Crystal, Space group, experimental value, Functional, V/N [Å^3/atom]
Cs2OsO4Cl2, No. 5, -, r²SCAN+rVV10, 26.8
KInSe2, No. 122, KInSe2 (C2/c): volume 31.17 Å³/atom (diffraction), r²SCAN+rVV10, 31.5
AgCl2, No. 13, -, HSE, 29.5
Cu4TiS4, No. 8, -, GGA-PBE, 19.2
Ti4AlSnC2, No. 187, -, r²SCAN, 14.4
Tl2MgO4, No. 91, -, r²SCAN, 13.7
K2MnO2, Ibam, -, r²SCAN, 17.1
Zr3Nb7C3, No. 123, -, r²SCAN, 16.0
Nd2TeS2, No. 164, volume 28.33 Å³/atom (diffraction), r²SCAN, 29.1
LiLu5Ti2O12, No. 14, -, r²SCANh, 11.4
Cs2RbHgF5, Pmm2, -, GGA-PBEsol, 23.1
rhombohedral K2Sn2O3, -, volume 21.28 Å³/atom (diffraction), r²SCAN, 21.3